Calculated properties

HfTa4C5 (space group C2/m), neutral N interstitial, 30-atom cell by r²SCAN+rVV10 => D(E) averaged from about 0.4 eV below to about 0.4 eV above E_F 0.250 states/eV per atom
ordered GaAs0.6Sb0.4 (space group Cm), neutral vacant Sb site (Va_Sb) (site 2 of 2), 30-atom cell, from the pure elements by PBE+D3 (remark: doubtful: it includes the strain energy of another functional's geometry) => defect formation energy 2.24 eV
B19 WIr (space group Pmma), (100) surface, 13.3 Å film by DFT-r2SCAN => workfunction 5.00 eV
thortveitite-type In2Si2O7, N substitutional on O (N_O) (site 2 of 3), 7.14% N by HSE06@PBE (remark: doubtful) => theoretical largest gap near E_F 2.318 eV
Hf4TiSnS12 (space group P-1) by DFT-HSE06 => theoretical minimum direct band gap 1.288 eV
GaAlAsSb (11-20) (space group R3m), 10.5 Å film by rSCAN (remark: doubtful: it includes the strain energy of another functional's geometry) => γ_surf 0.59 J/m^2
SrCuMnAs2 (space group I-4m2) by DFT-PBEsol => D(E) averaged from about 0.2 eV below to about 0.2 eV above E_F 0.405 states/eV per atom, spin polarization ratio near the Fermi energy 11.33 %, largest atomic spin magnetic moment 3.341 Bohr magnetons
WTi4C5 (space group R-3m), Nb substituting for Ti (site 2 of 2), 8.33% Nb by DFT-PBE => lattice parameter a 3.072 angstrom, cell length c 37.81 angstrom, average distance from the impurity site to the 6 nearest atoms 2.196 angstrom, volumetric strain based on volume per atom 0.704 %
B4 ZnO, S substitutional on O (S_O), 1 in 18 by DFT-PBE => lattice parameter a 3.307 angstrom, cell length c 5.349 angstrom, average distance from the impurity site to the 4 nearest atoms 2.262 angstrom, volumetric strain based on volume per atom 2.776 %
rock-salt GaAs (space group Fm-3m) by DFT-r2SCAN => volume 18.9 Å³/atom [experimental value: GaAs (F-43m): volume 22.59 Å³/atom (diffraction)]
MnBiSbTe4 (space group R3m) by PBE+D3(BJ) => largest atomic spin magnetic moment 4.143 Bohr magnetons
Ag5Zn8 (space group I-43m) by PET-MAD-S 1.6 (machine-learned potential) => E_form -0.04 eV/atom [experimental value: formation enthalpy -103 kJ/mol (298 K)]